Calculations on fluorite MgF$_2$ (Fm$\bar{3}$m, #225) with PET-MAD-S 1.6 (machine-learned potential) yield an atomic volume of 10 Å³ per atom. When MgF2 (P42/mnm) is measured, the volume is 10.88 Å³/atom (diffraction).
Calculations on NaBiF6 (Fm-3m) with GGA-PBEsol yield an atomic volume of 20 Å³ per atom. As measured, NaBiF6 (R-3) has a volume of 16.36 Å³/atom (diffraction).
With GGA-PBE, we obtain for AlN an atomic volume of 11 Å³ per atom. Experimentally, it has a volume of 10.43 Å³/atom (diffraction).
With GGA-PBE, we obtain for AuCuSn2 (P-3m1) an atomic volume of 21 Å³ per atom.
With SevenNet-0 (machine-learned potential), we obtain for NaLiS (F-43m) an atomic volume of 20 Å³ per atom.
Calculations on In2S3 (R-3c) with PET-OMAD-S+D3(BJ) (machine-learned potential) yield an atomic volume of 21 Å³ per atom. In the lab, In2S3 (R-3c) shows a volume of 21.83 Å³/atom (diffraction).
Calculations on Ti$_2$CuAl$_3$ (Cm, #8) with SevenNet-0 (machine-learned potential) yield an atomic volume of 15 Å³ per atom.
Calculations on NbTaCo$_6$ (P4/mmm, #123) with GGA-PBEsol yield an atomic volume of 12 Å³ per atom.